Calculated properties

* rock salt scandium monosulfide, (001) surface, slab thickness = 7.7 Å: PBE density of states within about 0.2 eV of the Fermi level 0.464 states/eV per atom
* vacancy-ordered double perovskite cesium hexachlorotungstate(IV): r2SCAN density of states within about 0.2 eV of the Fermi level 1.478 states/eV per atom
* Pt4MoV in C2/m, (100) surface, slab thickness = 4.2 Å: PBE density of states within about 0.2 eV of the Fermi level 1.986 states/eV per atom
* FeCrTe2 in Imm2, (010) surface, slab thickness = 11.4 Å: PBE density of states within about 0.2 eV of the Fermi level 0.698 states/eV per atom, spin polarisation near the Fermi level -17.30 %, largest spin moment on one atom 3.401 μB
* hcp lutetium, (11-20) surface, slab thickness = 10.5 Å: PBE density of states within about 0.2 eV of the Fermi level 1.844 states/eV per atom
* Ti2HfN3 in P-3m1, (10-10) surface, slab thickness = 7.9 Å: r²SCAN+SOC density of states within about 0.2 eV of the Fermi level 0.417 states/eV per atom
* YCI in C2/m, atomically thin sheet, 2-layer: rev-vdW-DF2 density of states within about 0.2 eV of the Fermi level 0.299 states/eV per atom
* Al2GaLa2As in Imm2, (010) surface, slab thickness = 6.5 Å: r2SCAN density of states within about 0.2 eV of the Fermi level 0.520 states/eV per atom
* SrAlGe, (11-20) film, about 11 Å thick (on the ordered crystal's own axes), with Zn for the outermost Al: PBEsol density of states within about 0.2 eV of the Fermi level 0.446 states/eV per atom
* CuZrSiAs in P4/nmm, (100) surface, slab thickness = 3.6 Å: PBEsol density of states within about 0.2 eV of the Fermi level 0.662 states/eV per atom
* 4H-silver, (0001) surface, slab thickness = 4.7 Å: PW91 (remark: doubtful) density of states within about 0.2 eV of the Fermi level 0.289 states/eV per atom
* orthorhombic manganese phosphide in Pnma: PBEsol density of states within about 0.2 eV of the Fermi level 0.542 states/eV per atom, spin polarisation near the Fermi level -46.47 %, largest spin moment on one atom 1.463 μB; vs observed: ordered moment 1.3 μB (for Mn)
* Al3Ni2Co in P-3m1, (10-10) surface, slab thickness = 7.0 Å: PBEsol density of states within about 0.2 eV of the Fermi level 0.594 states/eV per atom
* cadmium tin arsenide in R-3m, (11-20) surface, slab thickness = 8.0 Å: PBEsol density of states within about 0.2 eV of the Fermi level 0.456 states/eV per atom
* NiAl in C2/m: PBEsol density of states within about 0.2 eV of the Fermi level 0.515 states/eV per atom
* tantalum nitride, (11-20)-cut slab, about 10 Å thick, with niobium in place of the outermost tantalum: PBEsol density of states within about 0.2 eV of the Fermi level 0.434 states/eV per atom
* BeGeAs2 in R3m: PBE+rVV10L density of states within about 0.2 eV of the Fermi level 0.055 states/eV per atom
* rammelsbergite (nickel diarsenide) in Pnnm, (001) surface, slab thickness = 8.9 Å: r²SCAN+rVV10 density of states within about 0.2 eV of the Fermi level 0.468 states/eV per atom
* NiCoSi2 in Pmm2, (110) surface, slab thickness = 8.6 Å: r2SCAN density of states within about 0.2 eV of the Fermi level 0.465 states/eV per atom, spin polarisation near the Fermi level -23.12 %, largest spin moment on one atom 0.615 μB
* ordered NiP0.5As0.5 in P-6m2, (11-20) surface, slab thickness = 3.5 Å: r2SCAN density of states within about 0.2 eV of the Fermi level 0.492 states/eV per atom
* fcc indium, (001) surface, slab thickness = 16.4 Å: PBEsol (remark: doubtful) density of states within about 0.2 eV of the Fermi level 0.510 states/eV per atom
* PdTa2S6 in C2/m, atomically thin sheet, 1 ML: LDA density of states within about 0.2 eV of the Fermi level 0.161 states/eV per atom
* BaSi2 in P6/mmm, (11-20) surface, 8.2 Å film: PBE density of states within about 0.2 eV of the Fermi level 0.295 states/eV per atom
* niobium diselenide in P63/mmc, atomically thin sheet, 2-layer: rev-vdW-DF2 density of states within about 0.2 eV of the Fermi level 0.752 states/eV per atom